Ni6Pd (space group R-3) | MEAM (force field) | compression modulus 188 GPa
YB6 (space group Pm-3m) | PBE | compression modulus 173 GPa [experiment: bulk modulus 165.9 GPa (cubic CaB6-type, 300 K, synchrotron X-ray diffraction in diamond anvil cell)]
VCoSi (space group F-43m) | PBE | compression modulus 193 GPa
anduoite (RuAs2) | PET-OMAD-S (machine-learned potential) | compression modulus 149 GPa
Pb2HfTaO6 (space group Fm-3m) | MACE-MPA-0 (machine-learned potential) | compression modulus 158 GPa
wurtzite AlSb | rev-vdW-DF2 | compression modulus 51 GPa [experiment: AlSb (F-43m): bulk modulus 58.2 GPa]
AlP (space group F-43m), on the lattice of AlAs | PBE+D3(BJ) | compression modulus 50 GPa [experiment: unstrained AlP (F-43m): bulk modulus 95 GPa]
face-centered cubic Rh | optB88-vdW | compression modulus 261 GPa [experiment: bulk modulus 271.96 GPa]
SnZrBa2O6 (space group P4/mmm) | SevenNet-0 (machine-learned potential) | compression modulus 146 GPa
zinc-blende HfC | PBE | compression modulus 161 GPa [experiment: HfC (rock salt, Fm-3m): bulk modulus 243 GPa (single crystal, from measured single-crystal elastic constants)]
AlPdAg2 (space group F-43m) | PBEsol | compression modulus 144 GPa
IrPt3Si4 (space group Pm) | PET-OMat-S (machine-learned potential) | compression modulus 187 GPa
ReGe2 (space group C2/m) | PBEsol | compression modulus 174 GPa
In3PAs2 (space group P3m1) | PET-MAD-S 1.6+D3(BJ) (machine-learned potential) | compression modulus 61 GPa
B2 AuMg (space group Pm-3m) | PBEsol | compression modulus 94 GPa
ordered Sn0.125Si0.875 (space group P-43m) | PBE | compression modulus 79 GPa
RuSTe (space group Cm) | SevenNet-l3i5 (machine-learned potential) | compression modulus 82 GPa
Ga2Ba (space group P4/nmm) | PET-OMAD-S (machine-learned potential) | compression modulus 24 GPa
Mo3W4 (space group C2/m) | PET-OMat-S (machine-learned potential) | compression modulus 275 GPa
theta-TaN | PET-OMAD-S (machine-learned potential) | compression modulus 315 GPa [experiment: bulk modulus 351 GPa (powder, in situ high-pressure X-ray diffraction)]
SnZr2Ba3O9 (space group Cmmm) | rigid-ion Morse (force field) | compression modulus 171 GPa
Ti (space group Im-3m) | EAM (force field) | compression modulus 113 GPa [experiment: bulk modulus 89.6 GPa (β, adiabatic, just above the transformation temperature to the β-phase)]
Tl2SbBi (space group P4/mmm) | PBE+D3(BJ) | compression modulus 44 GPa
GeSi9 (space group I-4) | Tersoff (force field) | compression modulus 95 GPa
MgSnN2 (space group P3m1) | PET-OMat-S (machine-learned potential) | compression modulus 111 GPa
ordered AlP0.25Sb0.75 (space group Pmm2) | r²SCAN | compression modulus 62 GPa
MoTaC2 (space group P4/mmm) | AM05 | compression modulus 354 GPa
Hg6S3Se2Te (space group P3m1) | Stillinger-Weber (force field) | compression modulus 56 GPa
ordered Cd0.5Hg0.5S0.5Se0.5 (space group Pmm2) | PET-MAD-S 1.6 (machine-learned potential) | compression modulus 51 GPa
CuNb (space group P4/mmm) | PET-OMAD-S (machine-learned potential) | compression modulus 164 GPa
rock-salt GaN (space group Fm-3m) | GFN1-xTB (tight binding) | compression modulus 112 GPa [experiment: bulk modulus 208 GPa (rock salt, high-pressure phase, bulk sample, high-pressure X-ray diffraction)]
Bi5Sb3Te12 (space group Pm) | PET-OMAD-S (machine-learned potential) | compression modulus 23 GPa